First-principles data

* hexagonal AuZn5 (space group P-62m): DFT (r2SCAN) average volume per atom 15 A^3/atom
* tetragonal Rh3Ni3Ru2Al8 (space group P4/mmm), +0.5% biaxial strain in the (001) plane: r2SCAN+SOC average volume per atom 13 A^3/atom
* Fe5Cd (space group Cmmm): hybrid DFT (HSE06) average volume per atom 14 A^3/atom
* Na2SiSe3 (space group Cmc21), +1% biaxial strain in the (001) plane: DFT (PBEsol) average volume per atom 28 A^3/atom
* monoclinic TaNb3N4 (space group P21/m), at 6 GPa: DFT (r2SCAN) (remark: doubtful: the cell's symmetry or starting geometry may have kept it from a lower structure) average volume per atom 11 A^3/atom
* monoclinic BeZn3S3Se (space group Cm): DFT (PBEsol) average volume per atom 19 A^3/atom
* orthorhombic Li3ClI2 (space group Imm2): SCAN+rVV10 average volume per atom 27 A^3/atom
* rhombohedral Mn2CrGeS6 (space group R3), +4.5% uniaxial strain along [0001]: DFT (PBEsol) average volume per atom 16 A^3/atom
* TiWN2 (space group P3m1), +0.8% uniaxial strain along [1-100]: DFT (PBEsol) average volume per atom 12 A^3/atom
* CoNiP (space group P4/nmm), +1.5% biaxial strain in the (100) plane: WC average volume per atom 11 A^3/atom
* ZrGeO4 (space group Cm): optPBE-vdW average volume per atom 13 A^3/atom [measured: ZrGeO4 (I41/a): volume = 10.41 Å³/atom (diffraction)]
* cubic KBaAs (space group F-43m): PET-MAD-S 1.6+D3(BJ) (machine-learned potential) average volume per atom 39 A^3/atom
* tetragonal Nb8Au (space group I4/mmm), +2% biaxial strain in the (001) plane: GFN1-xTB (tight binding) average volume per atom 18 A^3/atom
* tetragonal Ba2Pt3CuSn4 (space group P-4m2), at 1 GPa: hybrid DFT (HSE06) average volume per atom 24 A^3/atom
* trigonal AuAgIn2 (space group P3m1), at 2 GPa: MACE-MPA-0 (machine-learned potential) (remark: doubtful: it relaxed to a cell whose proportions differ from the given one's by over 8%) average volume per atom 21 A^3/atom
* tetragonal Ti2Au2AlIn (space group P-4m2): hybrid DFT (HSE06) average volume per atom 20 A^3/atom
* rhombohedral LiVO3 (space group R-3): DFT (r2SCAN) average volume per atom 10 A^3/atom
* Li2SrGeSe4 (space group I-42m): DFT (LDA) average volume per atom 23 A^3/atom
* orthorhombic In2Ga3P5 (space group Imm2), -1.6% biaxial strain in the (100) plane: r2SCAN+D4 average volume per atom 22 A^3/atom
* tetragonal WGe2 (space group I4/mmm), -2.4% biaxial strain in the (110) plane: hybrid DFT (HSE06) average volume per atom 14 A^3/atom
* monoclinic TaPtS2Se2 (space group Pm): rev-vdW-DF2 average volume per atom 21 A^3/atom
* monoclinic MgSnSi2O7 (space group C2): DFT (r2SCAN) average volume per atom 11 A^3/atom
* SnSi5N8 (space group I-4): vdW-DF3-opt2 average volume per atom 11 A^3/atom
* A15 V3Au, +1.5% biaxial strain in the (111) plane: DFT (r2SCAN) average volume per atom 14 A^3/atom [measured: unstrained V3Au (Pm-3m): volume = 15.57 Å³/atom (diffraction)]
* rhombohedral AuSbO2 (space group R-3m): SevenNet-l3i5 (machine-learned potential) average volume per atom 16 A^3/atom
* monoclinic Pb3CdSeTe3 (space group Cm), +3% biaxial strain in the (001) plane: PET-OMat-S (machine-learned potential) average volume per atom 33 A^3/atom
* monoclinic C4H6O4 (space group P21/c): HSE06+D3(BJ) average volume per atom 10 A^3/atom [measured: volume = 8.58 Å³/atom (120 K, diffraction)]
* tetragonal AgAlTe2 (space group I-42d), +1.5% biaxial strain in the (100) plane: hybrid DFT (HSE06) average volume per atom 31 A^3/atom [measured: unstrained AgAlTe2 (I-42d): volume = 29.31 Å³/atom (diffraction)]
* tetragonal TaNiGe (space group P4/nmm): DFT (PBEsol) average volume per atom 14 A^3/atom
* V6C3B (space group R3): DFT (r2SCAN) average volume per atom 10 A^3/atom
* monoclinic Ca2IrInO6 (space group C2/m): DFT (r2SCAN) average volume per atom 13 A^3/atom
* FeRuCo16 (space group C2/m): DFT (PBEsol) average volume per atom 11 A^3/atom